Calculated properties

Crystal  Symmetry  System  experiment  Theory  Remark  Result
MoW3GeSi7  Amm2, orthorhombic  (010) biaxial strain, ε = -3%  -  DFT-r2SCAN  -  density of states within about 0.4 eV of the Fermi energy 0.102 states/eV per atom; total energy per atom referenced to zero strain 44.32 meV per atom; average of the two in-plane principal stresses (tension taken as positive) -18.23 GPa
Mg6As3Bi  R-3m  -0.75% biaxial strain in the (0001) plane  -  PET-OMat-S (machine-learned potential)  -  total energy per atom referenced to zero strain 0.528 meV per atom; average of the two in-plane principal stresses (tension taken as positive) -0.468 GPa
OsMnSr2O6  I4/m, tetragonal  -  -  PBE+U  -  maximum local spin moment 4.500 μ_B
NiMn3P  P4/mmm, tetragonal  -  -  DFT-PBEsol  not the ground state  magnetic moment per atom 1.83 Bohr magnetons per atom
LiNbO3-type SnZnO3  R3c, rhombohedral  -1% uniaxial deformation along [11-20]  -  DFT-PBEsol  -  harmonic mean of the directional hole effective masses 2.067 m_e; total energy per atom referenced to zero strain 0.828 meV per atom; uniaxial stress σ (positive in tension) -2.200 GPa
Al4GaP5  Cm, monoclinic  (001) biaxial strain, ε = -2%  -  GFN1-xTB (tight binding)  -  total energy per atom referenced to zero strain 6.921 meV per atom; average of the two in-plane principal stresses (tension taken as positive) -2.616 GPa
L12 ZnPt3  Pm-3m, cubic  lattice fixed to that of Pt3Ag  -  DFT-PBEsol  -  K_0 189 GPa
ZrHf3Se8  C2/m, monoclinic  -  -  r2SCAN+rVV10  doubtful  electron effective mass 0.48 m_e
TiPBr  P3m1, trigonal  (0001) biaxial strain, ε = -1%  -  DFT (LDA)  -  calculated smallest direct gap 1.128 eV
CdCaO2  P4/mmm, tetragonal  -  -  vdW-DF-cx  -  wavenumber of the lowest-lying optical phonon at the Brillouin zone centre (negative if imaginary) -255.8 cm⁻¹
AgK5S3  P-62m, hexagonal  -  -  DFT-PBEsol  -  ΔH_f -0.82 eV per atom
ZrCo2Si2  I4/mmm, tetragonal  +1.5% uniaxial deformation along [001]  -  DFT-PBEsol  -  lattice parameter a 3.694 Å; c-axis lattice parameter 9.751 Å; density 6.620 g/cm3; mean nearest-neighbour distance 2.360 Å; smallest first-neighbour distance of zirconium 2.868 Å; distance from Zr to its farthest first-shell neighbor 3.059 Å
SnSiGe2  P-4m2  -1% biaxial strain in the (001) plane  -  DFT-PBE  -  lattice parameter a 4.124 Å; c-axis lattice parameter 5.971 Å; density 4.775 g/cm3; mean nearest-neighbour distance 2.507 Å; smallest first-neighbour distance of germanium 2.465 Å; distance from Ge to its farthest first-shell neighbor 2.632 Å
Mo2TiN3  P-6m2  -  -  DFT-PBEsol  -  density 8.013 g/cm3; mean nearest-neighbour distance 2.139 Å; lattice parameter a 2.846 Å; c-axis lattice parameter 8.326 Å; Ti-site bond length averaged over the 6 nearest neighbours 2.164 Å
MoWSe4  -  2D form  -  DFT-PBEsol  -  calculated E_g 1.46 eV
FeNi  Pm-3m, cubic  -  Fe0.5Ni0.5 (alloy, Fm-3m): saturation moment per atom 1.56 μB (single crystal, 300 K, disordered, volume magnetization)  RPBE  -  magnetic moment per atom 1.79 Bohr magnetons per atom
MoNbCN  P4/mmm  -  -  DFT-r2SCAN  -  ΔH_f -0.51 eV per atom
Sn2Ca2SrBa  Pmn2_1, orthorhombic  -  -  PET-OMAD-S (machine-learned potential)  without LO-TO splitting  maximum zone-center phonon frequency (no LO-TO splitting) 176 cm⁻¹
ZnSnSSe  -  2D form  -  HSEsol  doubtful  electron affinity 4.59 eV
Ta2V2GeSi7  Imm2  -  -  AM05  -  ΔH_f -0.49 eV per atom
SnTaS2  P6_3/mmc, hexagonal  +2% equibiaxial strain in (0001), other strain components zero  -  DFT-r2SCAN  -  mean nearest-neighbour distance 2.577 Å; smallest first-neighbour distance of sulfur 2.486 Å; distance from S to its farthest first-shell neighbor 2.486 Å
BSbO4  P6422  -  -  PBEsol+D3  -  atomic volume 14.6 Å³/atom
AlNiCo2  I4/mmm, tetragonal  -  -  rSCAN  -  density of states within about 0.2 eV of the Fermi energy 0.927 states/eV per atom; average electron speed at the Fermi level 2.688 10⁵ m/s; degree of spin polarisation around E_F -67.49 %; maximum local spin moment 1.669 μ_B
RuNi  R-3m  +1% biaxial strain in the (0001) plane  -  DFT-r2SCAN  -  density of states within about 0.2 eV of the Fermi energy 1.213 states/eV per atom; average electron speed at the Fermi level 4.027 10⁵ m/s; total energy per atom referenced to zero strain 4.216 meV per atom; average of the two in-plane principal stresses (tension taken as positive) 5.717 GPa
AlPO4  I-4, tetragonal  (001) biaxial strain, ε = +2%  unstrained AlPO4 (I-4): volume 12.94 Å³/atom (diffraction)  DFT-r2SCAN  -  atomic volume 15.9 Å³/atom
BiTlCs2Br6  P4/mmm, tetragonal  ordered P4/mmm structure with 33% unlike-atom pairs  -  DFT-PBE  -  energy relative to the Fm-3m ordering 77.14 meV per atom
rock-salt AgCl  Fm-3m, cubic  P21/m before relaxation  -  DFT-PBE  doubtful: it includes the strain energy of another functional's geometry  energy difference ΔE vs. the rock salt (B1) structure 0.24 meV per atom
CuAgNi  I4mm, tetragonal  at 3 gigapascals  -  r2SCAN+rVV10  -  calculated E_g 0.00 eV
PtNi  P-3m1, trigonal  -  -  DFT-PBE  -  atomic volume 13.8 Å³/atom
Zn3PbMgS5  R3m, rhombohedral  -  -  DFT (LDA)  -  electron effective mass 0.93 m_e
SnGeO4  P2_1/c, monoclinic  (001) biaxial strain, ε = -0.8%  -  PET-MAD-S 1.6 (machine-learned potential)  -  total energy per atom referenced to zero strain 1.853 meV per atom; average of the two in-plane principal stresses (tension taken as positive) -3.874 GPa
ScFe7O12  Cm  -  -  DFT-r2SCAN  -  magnetic moment per atom 0.25 Bohr magnetons per atom